KCl / PBE+D3 / average volume per atom 32.5 Å³ per atom; vs measured: volume 31.08 Å³/atom (298 K, diffraction)
YNbO4 in P21/c / GGA-PBE / average volume per atom 13.3 Å³ per atom; vs measured: YNbO4 (C2/c): volume 12.36 Å³/atom (diffraction)